vanadium gallium carbide (V3GaC) (#63), pressure: 6 GPa / PBEsol / average volume per atom 12 Å^3/atom
CuEuSF (#129) / PBEsol / largest single-site spin moment (m_max) 6.614 μ_B
CTe2 (carbon ditelluride) (#60) / evGW0@r2SCAN / calculated lowest direct bandgap 2.169 eV
Ti5VAlC3 (R3m), +1% uniaxial strain along [0001], other dimensions held / r2SCAN / net magnetic moment μ 0.1 μ_B/atom
PNO (#9) / HSE06 / cell parameter a 6.619 Å / lattice constant b 6.626 Å / cell length c 4.635 Å / ρ_calc 2.642 g/cc / average nearest-neighbor distance ⟨dNN⟩ 1.563 Å / ∠(a, c) of the conventional cell 131.0 °
InGaZnO4 (R3m), +1.5% biaxial strain in the (11-20) plane / PBEsol / average volume per atom 12 Å^3/atom
Mn5Si2Al (I4/mmm), on the lattice of Mn5Ga2Al / r2SCAN (remark: doubtful: it relaxed to a cell whose proportions differ from the given one's by over 8%) / density of states within about 0.2 eV of the Fermi energy 0.617 states/eV per atom / spin polarization P close to the Fermi level -20.66 % / largest single-site spin moment (m_max) 3.689 μ_B / orbital moment of the most magnetic element 0.013 μ_B
BN (boron nitride) (#187), +2% strain applied along the [1-100] axis / GFN1-xTB (tight binding) / calculated energy gap 3.9 eV [observed: unstrained BN (P-6m2): optical gap 6.04 eV (deep-UV cryogenic micro-photoluminescence of the exciton)]
barium strontium iron oxide (BaSrFe2O6) (#123), spin spiral with a rotation angle of 120° / WC (remark: doubtful) / net magnetic moment μ 0.0 μ_B/atom
PbRhF6 (R-3m) / HSE06 / net magnetic moment μ 0.1 μ_B/atom
CaBa3Te2Se2 (#44) / PBEsol / heat of formation -1.9 eV/atom
Ag-Cu compound Ag2Cu5 (#139), relaxed from Immm / vdW-DF-C09 / density of states within about 0.2 eV of the Fermi energy 0.294 states/eV per atom